Task: estimate the B3PW91 result for Cs3NaAu4 in Pm-3m.
Answer: theoretical smallest direct gap 1.974 eV

Task: estimate the GFN1-xTB (tight binding) result for trigonal SnGe in No. 156.
Answer: atomic volume 28.6 Å³ per atom

Task: estimate the PBEsol result for trigonal W2InKO8 in No. 164 (remark: doubtful).
Answer: electron effective mass m* 2.87 m_e

Q: What does HSE06 give for Ti2Ir in I4/mcm (remark: without LO-TO splitting)?
A: The maximum zone-center phonon frequency (no LO-TO splitting) is 274 1/cm.

Task: estimate the PBEsol result for orthorhombic GeSi9 in No. 44.
Answer: atomic volume 20.3 Å³ per atom

Q: What does SOGGA11-X give for monoclinic Al2InP2Sb in No. 8?
A: The theoretical smallest direct gap is 3.450 eV.

Q: What does PBEsol give for rhombohedral Al4C3 (+0.75% (11-20) biaxial strain)?
A: The atomic volume is 11.6 Å³ per atom.
Experimentally, unstrained Al4C3 (R-3m) has a volume of 11.42 Å³/atom (diffraction).

Q: What does r2SCAN give for rhombohedral perovskite GaLaO3 (uniaxial [1-100] strain of +1.2%) (remark: without LO-TO splitting)?
A: The maximum zone-center phonon frequency (no LO-TO splitting) is 711 1/cm.

Q: What does r2SCAN give for orthorhombic MnTi3 in No. 71 (P = 4.5 GPa) (remark: without LO-TO splitting)?
A: The maximum zone-center phonon frequency (no LO-TO splitting) is 295 1/cm.

Task: estimate the PBEsol result for KSnH in Ama2.
Answer: electron effective mass m* 0.42 m_e

Task: estimate the PBEsol result for rhombohedral TaLaCa2O6 in No. 148 (+0.8% (0001) biaxial strain) (remark: without LO-TO splitting).
Answer: maximum zone-center phonon frequency (no LO-TO splitting) 743 1/cm

Q: What does r2SCAN give for monoclinic Al4N3P in No. 8?
A: The unit-cell edge length a is 12.07 Å, the cell length b is 3.292 Å, the lattice constant c is 5.705 Å, the calculated density is 2.982 g/cc, the avg. NN distance rNN is 1.958 Å and the ∠(a, c) of the conventional cell is 117.3 deg.